Computed values

Calculations on the (11-20) surface plane of Co2FeNi (R3m, #160) (4.9 Å film) with hybrid DFT (HSE06) yield a theoretical band gap of 0.00 eV.
With DFT (PBEsol), we obtain for neutral C_i in Cr2Mo (P63/mmc, #194) (36-atom cell) a density of states within about 0.4 eV of the Fermi level of 1.196 states/eV per atom.
Calculations on Ti2SnO6 (P-31m) with SevenNet-0 (machine-learned potential) yield an energy of formation of -2.58 eV/atom.
With hybrid DFT (HSE06), we obtain for Sc_Mg in post-perovskite magnesium metasilicate (1 in 6) a lattice constant a of 2.689 Å, a lattice constant b of 9.226 Å, a lattice constant c of 6.663 Å, a mean distance from the doped site to its 8 nearest neighbours of 2.247 Å and a change in volume per atom of 2.199 %.
Calculations on the (100) surface plane of AuSi2Y2 (P4/mbm, #127) (6.8 Å film) with DFT (PBEsol) yield a theoretical band gap of 0.00 eV.
Calculations on SrYAuSe3 (P21/m) with r²SCAN+D3(BJ) yield a theoretical smallest direct gap of 0.432 eV.
With PET-OMAD-S (machine-learned potential), we obtain for the (110) surface plane of AlRh2Sc3 (P4/mmm, #123) (6.8 Å film) a surface energy of 1.52 J/m2.
Calculations on neutral Te_S (site 3 of 6) in MgS3TeZn3 (P3m1, #156) (48-atom cell, from the pure elements) with DFT (r2SCAN) yield a defect formation energy of 0.87 eV.
Calculations on Si_Ni in nickel tantalate (NiTa2O6) (P42/mnm, #136) (1 in 4) with hybrid DFT (HSE06) yield a theoretical widest gap near the Fermi level of 2.752 eV, a net spin moment of the cell of 4 μB and a largest spin moment on one atom of 1.735 μB.
Calculations on Bi_Se (next to 3 Ta) in Se4TaZr (P-3m1, #164) (1 in 16) with r²SCAN+D3(BJ) yield a lattice constant a of 3.640 Å, a lattice constant c of 12.55 Å, a mean distance from the doped site to its 3 nearest neighbours of 2.939 Å and a change in volume per atom of 1.593 %.
With rMS-RPBEl, we obtain for Al4Rh2Ru4TaTi (I4mm, #107) a density of states within about 0.4 eV of the Fermi level of 0.297 states/eV per atom.
With DFT-LDA, we obtain for NbMo3Al2C2 (P3m1) a density of states within about 0.4 eV of the Fermi level of 0.521 states/eV per atom.
With HSEsol, we obtain for I_Br (next to 1 Bi) in vacancy-ordered layered perovskite cesium bismuth bromide (1 in 18) (remark: doubtful: the cells may differ in a second way, such as a distortion that only some of them made, so their differences needn't come from the stated change) a theoretical widest gap near the Fermi level of 3.134 eV and a theoretical gap between filled and empty levels of 3.134 eV. Experimentally, undoped Cs3Bi2Br9 (trigonal layered perovskite derivative, P-3m1) has an optical gap of 2.6 eV (powder, UV-vis diffuse reflectance).
Calculations on the (100) surface plane of Cu4Ti (I4/m, #87) (11.6 Å film) with DFT-LDA yield a density of states within about 0.2 eV of the Fermi level of 0.580 states/eV per atom.
Calculations on the (11-20) surface plane of CaSSeY (R3m, #160) (4.0 Å film) with TM yield a work function of 2.67 eV.
Calculations on the (0001) surface plane of hcp calcium (12.8 Å film) with r²SCAN+D4 (remark: doubtful) yield a density of states within about 0.2 eV of the Fermi level of 1.290 states/eV per atom.
Calculations on B_C in CLaO (C2/m, #12) (1 in 8) with SevenNet-l3i5 (machine-learned potential) yield a substitution energy of 1.37 eV.
With PET-MAD-S 1.6 (machine-learned potential), we obtain for neutral V_Ba (16-fold site) in Au2Ba3In7 (C2/m, #12) (36-atom cell, from the pure elements) a defect formation energy of 2.18 eV.
Calculations on a (001)-cut slab of strontium sulphide (SrS) (about 15 Å thick, with Pb for the outermost Sr) with DFT (PBEsol) yield an ionization energy of 4.66 eV.
With r²SCAN+D3(BJ), we obtain for Br_Te (6-fold site) in Nb3Te4 (P63/m, #176) (1 in 16) a substitution energy of -0.06 eV.
Calculations on the (110) surface plane of Pb5S3Se2 (C2/m, #12) (8.0 Å film) with hybrid DFT (HSE06) yield a theoretical smallest direct gap of 1.556 eV.
With PET-OMat-S (machine-learned potential), we obtain for ZrNi2Si2 (P4/nmm) a lowest optical phonon at the zone centre (negative if imaginary) of 110.4 cm⁻¹.
With DFT-LDA, we obtain for Fe3Ge (Pm-3m) a density of states within about 0.2 eV of the Fermi level of 0.815 states/eV per atom, a mean Fermi velocity of 2.513 10⁵ m/s, a spin polarisation near the Fermi level of -57.94 % and a largest spin moment on one atom of 2.195 μB. When it is measured, the ordered moment is 2.2 μB (for Fe, by magnetisation measurements).
Calculations on the (110) surface plane of CoPdV2 (P4/mmm, #123) (7.4 Å film) with hybrid DFT (HSE06) yield a work function of 4.22 eV.